Fr2Pd3Te4 (Fmmm), Ba substituting for Fr, 1 in 8 by r2SCAN meta-GGA → a-axis lattice constant 6.929 Å, unit-cell edge length b 11.90 Å, cell length c 15.26 Å, average of the 17 shortest interatomic distances from the doping site 4.103 Å, volume change per atom -1.529 %
MgCd4ZnTe6 (P3m1), thallium dopant on a cadmium site (TlCd) (site 3 of 4), substitution level 1/12 by r2SCAN meta-GGA → a-axis lattice constant 4.580 Å, cell length c 22.69 Å, average of the 4 shortest interatomic distances from the doping site 3.028 Å, volume change per atom 1.337 %
WZn6 (Fm-3m), silver dopant on a zinc site (AgZn), substitution level 1/24 by r2SCAN meta-GGA → a-axis lattice constant 7.642 Å, average of the 10 shortest interatomic distances from the doping site 2.728 Å, volume change per atom 1.010 %
1T-HfTe2 (P-3m1) by r2SCAN+D3(BJ) → a-axis lattice constant 3.973 Å, cell length c 6.766 Å; vs experiment: a = 3.951, c = 6.658 Å
L12 Pd3Sn, gallium dopant on a palladium site (GaPd), substitution level 1/24 by r2SCAN meta-GGA → a-axis lattice constant 4.004 Å, average of the 12 shortest interatomic distances from the doping site 2.809 Å, volume change per atom 0.090 %
ordered Hf0.5Ti0.5C (R3m), boron dopant on a carbon site (BC) (site 7 of 8), dopant: B, 12.5% by r2SCAN meta-GGA → a-axis lattice constant 3.187 Å, cell length c 62.76 Å, average of the 6 shortest interatomic distances from the doping site 2.344 Å, volume change per atom 1.466 %
Ca2NiAgC (P4/mmm), nitrogen dopant on a carbon site (NC), substitution level 1/6 by r2SCAN meta-GGA → a-axis lattice constant 5.136 Å, cell length c 3.587 Å, average of the 2 shortest interatomic distances from the doping site 1.800 Å, volume change per atom -0.890 %
chalcopyrite CdGeAs2 (I-42d), Sr substituting for Cd, 1 in 8 by r2SCAN meta-GGA → a-axis lattice constant 6.091 Å, cell length c 11.20 Å, average of the 4 shortest interatomic distances from the doping site 2.895 Å, volume change per atom 2.689 %
CoPTe (P21/c) by DFT (PBEsol) → a-axis lattice constant 5.998 Å, unit-cell edge length b 5.770 Å, cell length c 5.960 Å, ρ 7.274 g/cm³, mean nearest-neighbor separation 2.314 Å, lattice angle β of the conventional cell 105.7 deg
Ga3Al3PSb5 (Pmm2), tellurium dopant on an antimony site (TeSb) (site 4 of 5), substitution level 1/10 by r2SCAN meta-GGA → a-axis lattice constant 4.296 Å, unit-cell edge length b 4.334 Å, cell length c 17.96 Å, average of the 4 shortest interatomic distances from the doping site 2.748 Å, volume change per atom 0.954 %
CaS2O6 (R3) by HSE06+D3 → a-axis lattice constant 5.610 Å, cell length c 17.03 Å, ρ 2.149 g/cm³, mean nearest-neighbor separation 1.545 Å, average interlayer distance d 5.677 Å
In3GaAl3P7 (R3m), Mg substituting for In (site 1 of 3), 1 in 9 by r2SCAN meta-GGA → a-axis lattice constant 3.980 Å, cell length c 68.99 Å, average of the 4 shortest interatomic distances from the doping site 2.489 Å, volume change per atom -0.511 %
Ta2S (P4/nmm) by r2SCAN+D3(BJ) → a-axis lattice constant 3.307 Å, cell length c 9.184 Å, ρ 13.03 g/cm³, mean nearest-neighbor separation 2.578 Å, average nearest-neighbor distance around S (CN = 5) 2.558 Å
ZrTi2N4 (Cmcm), antimony dopant on a titanium site (SbTi), substitution level 1/12 by r2SCAN meta-GGA → a-axis lattice constant 2.991 Å, unit-cell edge length b 9.826 Å, cell length c 9.998 Å, average of the 6 shortest interatomic distances from the doping site 2.104 Å, volume change per atom 1.137 %
diindium selenide (In2Se) (P63/mmc), cadmium dopant on an indium site (CdIn), substitution level 1/16 by r2SCAN meta-GGA → a-axis lattice constant 4.189 Å, cell length c 11.10 Å, average of the 7 shortest interatomic distances from the doping site 3.088 Å, volume change per atom 0.003 %
Mg2Pt3Si (R-3m) by DFT (PBEsol) → a-axis lattice constant 5.409 Å, cell length c 11.29 Å, ρ 11.53 g/cm³, mean nearest-neighbor separation 2.568 Å, average nearest-neighbor distance around Mg (CN = 16) 3.053 Å
Cs2KIrO6 (Fm-3m) by r2SCAN meta-GGA → a-axis lattice constant 8.988 Å
PdGeSe4 (P-1) by rVV10 → a-axis lattice constant 3.730 Å, unit-cell edge length b 6.102 Å, cell length c 6.444 Å
Cu2ZnSnSe3Te (Cm), arsenic dopant on a tellurium site (AsTe), substitution level 1/4 by r2SCAN meta-GGA → a-axis lattice constant 8.195 Å, unit-cell edge length b 8.096 Å, cell length c 7.092 Å, average of the 4 shortest interatomic distances from the doping site 2.421 Å, volume change per atom -1.562 %
TaMo3Se6Te2 (P1), bromine dopant on a tellurium site (BrTe) (next to 1 Mo and 2 Ta), substitution level 1/4 by r2SCAN+D3(BJ) → a-axis lattice constant 3.380 Å, unit-cell edge length b 5.856 Å, cell length c 13.64 Å, average of the 3 shortest interatomic distances from the doping site 2.631 Å, volume change per atom -1.333 %
SrMg2H6 (P4/mmm), gold dopant on a magnesium site (AuMg), substitution level 1/8 by r2SCAN meta-GGA → a-axis lattice constant 3.738 Å, cell length c 8.163 Å, average of the 6 shortest interatomic distances from the doping site 1.923 Å, volume change per atom -0.105 %
HfZrNb2N4 (P-6m2), carbon dopant on a nitrogen site (CN) (next to 3 Nb and 3 Zr), substitution level 1/16 by r2SCAN meta-GGA → a-axis lattice constant 3.061 Å, cell length c 11.09 Å, average of the 6 shortest interatomic distances from the doping site 2.239 Å, volume change per atom 0.370 %
Sc2IrCo (Fm-3m) by r2SCAN meta-GGA → a-axis lattice constant 6.372 Å, ρ 8.757 g/cm³, mean nearest-neighbor separation 2.759 Å, min. internuclear distance 2.759 Å
Ca3Ag2Ge4 (C2/m), gallium dopant on a germanium site (GaGe) (3-fold site), substitution level 1/12 by r2SCAN meta-GGA → a-axis lattice constant 10.93 Å, unit-cell edge length b 4.392 Å, cell length c 8.656 Å, average of the 3 shortest interatomic distances from the doping site 2.556 Å, volume change per atom 0.088 %
potassium iodate (KIO3) (R3) by r2SCAN meta-GGA → a-axis lattice constant 12.57 Å, cell length c 7.797 Å
Pu2Pt2In (P4/mbm) by DFT (PBEsol) (remark: not the ground state) → a-axis lattice constant 7.553 Å, cell length c 3.775 Å, ρ 15.31 g/cm³, mean nearest-neighbor separation 2.853 Å, min. internuclear distance 2.826 Å
AgTl2CrCl6 (C2/m) by r2SCAN meta-GGA → a-axis lattice constant 12.19 Å, unit-cell edge length b 7.028 Å, cell length c 7.214 Å
ScHf2Si2 (P4/mbm), Al substituting for Si, 1 in 12 by r2SCAN meta-GGA → a-axis lattice constant 7.079 Å, cell length c 3.660 Å, average of the 9 shortest interatomic distances from the doping site 2.795 Å, volume change per atom 0.623 %
Ag2CuSnSe4 (I-42m) by r2SCAN meta-GGA → a-axis lattice constant 5.705 Å, cell length c 12.48 Å, ρ 5.835 g/cm³, mean nearest-neighbor separation 2.476 Å, min. internuclear distance 2.399 Å
Ga5Al2Sb7 (Cm), In substituting for Ga (site 5 of 5), 1 in 15 by DFT (PBEsol) → a-axis lattice constant 7.522 Å, unit-cell edge length b 4.341 Å, cell length c 24.95 Å, average of the 4 shortest interatomic distances from the doping site 2.785 Å, volume change per atom 0.926 %
Ag2Sn (I4/mmm) by r2SCAN meta-GGA → a-axis lattice constant 3.694 Å, cell length c 8.757 Å, ρ 9.293 g/cm³, mean nearest-neighbor separation 2.888 Å, min. internuclear distance 2.888 Å
TiNi2ZnAl4 (I4/mmm), scandium dopant on a titanium site (ScTi), substitution level 1/4 by r2SCAN meta-GGA → a-axis lattice constant 3.935 Å, cell length c 14.20 Å, average of the 12 shortest interatomic distances from the doping site 2.844 Å, volume change per atom 1.615 %